PdPtSe4O10 (space group P-1, No. 2), +2.4% uniaxial strain along [001] / rVV10 / lattice constant a: 5.690 Å / lattice constant b: 6.726 Å / lattice constant c: 7.243 Å / density: 5.380 g/cm³ / mean distance to the nearest neighbour: 1.787 Å / shortest distance from Pd to its first shell of neighbours: 2.061 Å
Zr5AsPTe4 (space group R3m), +2% biaxial strain in the (0001) plane / PBE+D3(BJ) / lattice constant a: 3.869 Å / lattice constant c: 59.86 Å / density: 6.884 g/cm³ / mean distance to the nearest neighbour: 2.759 Å / shortest distance from Zr to its first shell of neighbours: 2.595 Å / longest distance from Zr to its first shell of neighbours: 2.972 Å
Sc2Ge2Te5 (space group P-3m1, No. 164), -3% biaxial strain in the (0001) plane / rVV10 / lattice constant a: 4.108 Å / lattice constant c: 17.63 Å / density: 5.628 g/cm³ / mean distance to the nearest neighbour: 2.928 Å / shortest distance from Ge to its first shell of neighbours: 2.984 Å / longest distance from Ge to its first shell of neighbours: 3.007 Å
cubic perovskite SrCoO3 (space group Pm-3m), +2% biaxial strain in the (111) plane / DFT-PBEsol / lattice constant a: 3.817 Å / density: 5.811 g/cm³ / mean distance to the nearest neighbour: 2.061 Å / shortest distance from Co to its first shell of neighbours: 1.909 Å / longest distance from Co to its first shell of neighbours: 1.909 Å / strain normal to the (111) plane: -1.286 % [experiment: unstrained SrCoO3 (cubic perovskite, Pm-3m): a = 3.855 Å; unstrained SrCoO3 (perovskite, Pm-3m): density = 5.605 g/cm³ (from unit-cell volume)]
NbMoSe4 (space group Cm, No. 8), +1.5% uniaxial strain along [100] / r2SCAN+D3(BJ) / lattice constant a: 13.00 Å / lattice constant b: 3.386 Å / lattice constant c: 5.869 Å / density: 6.575 g/cm³ / mean distance to the nearest neighbour: 2.547 Å / shortest distance from Nb to its first shell of neighbours: 2.570 Å
ordered Mg0.25Cd0.25Zn0.5O (space group Pm, No. 6) / DFT-PBEsol / lattice constant a: 5.332 Å / lattice constant b: 3.315 Å / lattice constant c: 5.820 Å / density: 5.351 g/cm³ / mean distance to the nearest neighbour: 1.988 Å / β of the conventional cell: 90.44 °
YSc2InN4 (space group I-4m2, No. 119), -2% biaxial strain in the (001) plane / DFT-PBE / lattice constant a: 4.585 Å / lattice constant c: 9.476 Å / density: 5.828 g/cm³ / mean distance to the nearest neighbour: 2.270 Å / shortest distance from Y to its first shell of neighbours: 2.297 Å / longest distance from Y to its first shell of neighbours: 2.449 Å
rubidium dichromate (space group C2/c, No. 15), -3% uniaxial strain along [010] / DFT (LDA) / lattice constant a: 12.95 Å / lattice constant b: 7.098 Å / lattice constant c: 7.508 Å / density: 3.728 g/cm³ / mean distance to the nearest neighbour: 1.832 Å / shortest distance from Rb to its first shell of neighbours: 2.756 Å [experiment: Rb2Cr2O7 (C2/c): a = 13.33, b = 7.55, c = 7.73 Å (X-ray diffraction, on the paper's own axes); unstrained Rb2Cr2O7 (triclinic, P-1): density = 3.125 g/cm³]
orthorhombic barium chloride (space group Pnma, No. 62) / PBE+D3(BJ) / lattice constant a: 7.831 Å / lattice constant b: 4.721 Å / lattice constant c: 9.412 Å / density: 3.975 g/cm³ / mean distance to the nearest neighbour: 3.104 Å / shortest distance from Ba to another atom: 3.057 Å [experiment: a = 7.878, b = 4.731, c = 9.415 Å (diffraction, on the paper's own axes), density = 3.87 g/cm³]
Ta8CN7 (space group Pm, No. 6), -1.5% uniaxial strain along [100] / DFT-r2SCAN / lattice constant a: 5.534 Å / lattice constant b: 6.504 Å / lattice constant c: 5.761 Å / density: 12.47 g/cm³ / mean distance to the nearest neighbour: 2.043 Å / shortest distance from N to its first shell of neighbours: 1.995 Å
TiNbTa2Si8 (space group C222, No. 21), -2.4% biaxial strain in the (010) plane / DFT-PBE / lattice constant a: 4.691 Å / lattice constant b: 8.521 Å / lattice constant c: 16.93 Å / density: 7.136 g/cm³ / mean distance to the nearest neighbour: 2.493 Å / shortest distance from Ti to its first shell of neighbours: 2.523 Å
ordered Mo0.75W0.25S2 (space group Pmm2, No. 25), +0.8% biaxial strain in the (010) plane / PBE+D3(BJ) / lattice constant a: 3.175 Å / lattice constant b: 12.05 Å / lattice constant c: 5.500 Å / density: 5.745 g/cm³ / mean distance to the nearest neighbour: 2.405 Å / shortest distance from Mo to its first shell of neighbours: 2.405 Å
ordered W0.5Mo0.5Se2 (space group P-6m2, No. 187), -2.4% biaxial strain in the (0001) plane / rev-vdW-DF2 / lattice constant a: 3.223 Å / lattice constant c: 13.21 Å / density: 8.322 g/cm³ / mean distance to the nearest neighbour: 2.529 Å / shortest distance from Se to its first shell of neighbours: 2.525 Å / longest distance from Se to its first shell of neighbours: 2.533 Å
InGaPSb (space group R3m) / DFT-PBE / lattice constant a: 4.286 Å / lattice constant c: 21.43 Å / density: 4.929 g/cm³ / mean distance to the nearest neighbour: 2.594 Å / shortest distance from Ga to its first shell of neighbours: 2.558 Å / longest distance from Ga to its first shell of neighbours: 2.693 Å
manganese orthotellurate (space group R3, No. 146) / DFT-PBEsol / lattice constant a: 5.308 Å / lattice constant c: 13.97 Å / density: 5.678 g/cm³ / mean distance to the nearest neighbour: 2.004 Å [experiment: Mn3TeO6 (Mg3TeO6 type, R-3): density = 5.31 g/cm³ (X-ray density)]
ordered In0.25Ga0.5Al0.25Sb (space group Cm, No. 8), at 3 GPa / DFT-PBEsol / lattice constant a: 14.34 Å / lattice constant b: 4.322 Å / lattice constant c: 7.470 Å / density: 5.596 g/cm³ / mean distance to the nearest neighbour: 2.620 Å / shortest distance from In to its first shell of neighbours: 2.729 Å
wurtzite gallium(III) nitride, +1.6% biaxial strain in the (11-20) plane / DFT-PBEsol / lattice constant a: 3.213 Å / lattice constant c: 5.268 Å / density: 5.979 g/cm³ / mean distance to the nearest neighbour: 1.955 Å / shortest distance from N to its first shell of neighbours: 1.955 Å / longest distance from N to its first shell of neighbours: 1.975 Å [experiment: GaN (wurtzite, P63mc): a = 3.189, c = 5.186 Å (single crystal, 5e+19 carriers per cm³, 298 K, high-pressure grown platelets); unstrained GaN (P63mc): density = 6.15 g/cm³ (298 K)]
BiMn2SbO6 (space group R3, No. 146), +2.25% biaxial strain in the (0001) plane / DFT-PBEsol / lattice constant a: 5.644 Å / lattice constant c: 13.48 Å / density: 7.191 g/cm³ / mean distance to the nearest neighbour: 2.034 Å / shortest distance from O to its first shell of neighbours: 1.958 Å / longest distance from O to its first shell of neighbours: 2.129 Å
ordered Sn0.25Ge0.25Si0.5O2 (space group P3, No. 143) / DFT-r2SCAN / lattice constant a: 5.228 Å / lattice constant c: 9.195 Å / density: 2.864 g/cm³ / mean distance to the nearest neighbour: 1.676 Å / shortest distance from Sn to its first shell of neighbours: 1.909 Å / longest distance from Sn to its first shell of neighbours: 1.941 Å
ordered Mg0.4Zn0.6O (space group R3m, No. 160) / DFT-PBE / lattice constant a: 3.268 Å / lattice constant c: 39.79 Å / density: 4.396 g/cm³ / mean distance to the nearest neighbour: 1.992 Å / shortest distance from Mg to its first shell of neighbours: 1.985 Å / longest distance from Mg to its first shell of neighbours: 1.993 Å
ordered Hf0.5Ti0.5IrO4 (space group Pm, No. 6), at 8 GPa / DFT-r2SCAN / lattice constant a: 4.532 Å / lattice constant b: 3.125 Å / lattice constant c: 9.160 Å / density: 9.456 g/cm³ / mean distance to the nearest neighbour: 1.960 Å / mean distance from the Ir site to its 6 nearest neighbours: 1.976 Å
FePd (space group Pm-3m) / DFT-PBEsol (remark: not the ground state) / lattice constant a: 2.999 Å / density: 9.992 g/cm³ / mean distance to the nearest neighbour: 2.597 Å
Mg3Sb (space group Pm-3m, No. 221) / DFT-r2SCAN / lattice constant a: 4.471 Å / density: 3.616 g/cm³ / mean distance to the nearest neighbour: 3.162 Å
TiWO5 (space group Amm2) / DFT (LDA) / lattice constant a: 3.742 Å / lattice constant b: 3.780 Å / lattice constant c: 12.55 Å / density: 5.830 g/cm³ / mean distance to the nearest neighbour: 1.874 Å